Computed values

| formula | space group | system | experimental value | method | remark | result |
|---|---|---|---|---|---|---|
| HfZrTiGeO₈ | No. 82 | +1% (001) biaxial strain | - | PET-OMAD-S (machine-learned potential) | - | average volume per atom 10.5 A^3/atom |
| cubic SrTiO3 | Pm-3m | -1% uniaxial strain along [110] | - | DFT-PBEsol | doubtful | directional harmonic mean hole mass ⟨1/m_h*⟩⁻¹ 1.113 m_0 |
| SrPbTi2O6 | P4/mmm | -2% biaxial strain in the (001) plane | - | DFT-PBEsol | - | computed lowest direct bandgap 1.842 eV |
| Ni₂CuAl | No. 156 | with the lattice vectors of Ni₂CuSn | - | DFT-r2SCAN | - | electronic DOS in a window of about ±0.4 eV centered on the Fermi energy 0.651 states/eV per atom |
| CdZnTe2 | P3m1 | +1.5% uniaxial strain along [11-20] | - | PET-MAD-S 1.6 (machine-learned potential) | without LO-TO splitting | highest Γ-point phonon frequency 174 cm-1 |
| PbZnSe₂ | No. 166 | -2.4% (0001) biaxial strain | - | DFT-PBEsol | doubtful | electronic DOS in a window of about ±0.2 eV centered on the Fermi energy 0.070 states/eV per atom |
| GeSe | - | sheet | - | DFT-PBE | - | electron affinity χ 3.39 eV |
| HfTi₃O₈ | No. 6 | -2% (001) biaxial strain | - | DFT-PBEsol | doubtful | directional harmonic mean hole mass ⟨1/m_h*⟩⁻¹ 3.711 m_0 |
| Sr3CaNi2O6 | Cm | - | - | DFT-r2SCAN | - | magnetic moment per atom 0.00 μB/atom |
| Pd5IrGeSi2 | Amm2 | - | - | PET-OMat-S (machine-learned potential) | - | lowest q = 0 optical phonon frequency ν_opt (minus sign if imaginary) 52.08 cm-1 |
| PtPdSi | No. 216 | - | - | DFT-PBEsol | without LO-TO splitting | highest Γ-point phonon frequency 333 cm-1 |
| Ta4Ru2C3N3 | P-62m | - | - | DFT-PBEsol | - | mass per unit volume 13.23 g cm⁻³; average nearest-neighbour interatomic distance 2.185 Å; cell parameter a 5.063 Å; c 5.674 Å; mean Ru-site bond distance (CN = 6) 2.250 Å |
| CrMn₂As₃ | No. 6 | - | - | DFT-PBE | - | magnetic moment per atom 0.92 μB/atom |
| IrCo | No. 166 | -0.8% (11-20) biaxial strain | - | DFT-PBE | - | magnetic moment per atom 0.00 μB/atom |
| 3C-SiC | No. 216 | - | C44 256 GPa (zinc blende (3C, beta), quoted earlier experiment), Poisson's ratio 0.181 (cubic, polycrystal, 293 K, isotropic average from single-crystal data), Vickers hardness 2540 kgf/mm² (β, polycrystal, CVD, 1 kg load), longitudinal speed of sound 11.2 km/s (cubic), Debye temperature 1200 K (3C, quoted as acoustic-phonon Debye temperature, approximate); SiC (phase not stated): transverse speed of sound 7.27 km/s | DFT-PBEsol | - | second-order elastic constant C44 243.8 GPa; Poisson's ratio from the Hill-averaged bulk and shear moduli 0.170; empirical-model Hv 28.25 GPa; isotropic aggregate V_P 12.10 km/s; speed of sound (shear waves, polycrystal) 7.629 km/s; Debye temperature (elastic) 1147 K |
| Y₆ScGaN₈ | No. 12 | uniaxial strain ε = -3% along [010] | - | PET-OMat-S+D3(BJ) (machine-learned potential) | - | strain energy E_s 11.27 meV atom⁻¹; uniaxial stress (+ tensile, − compressive) -9.231 GPa |